First-principles data

Compound  Symmetry  Theory  Magnetic moment per atom [μB per atom]  experiment
UCuAs$_{2}$  #129  LDA  0.51  net moment = 0.318 μB/atom (by magnetic measurements, on a single crystal)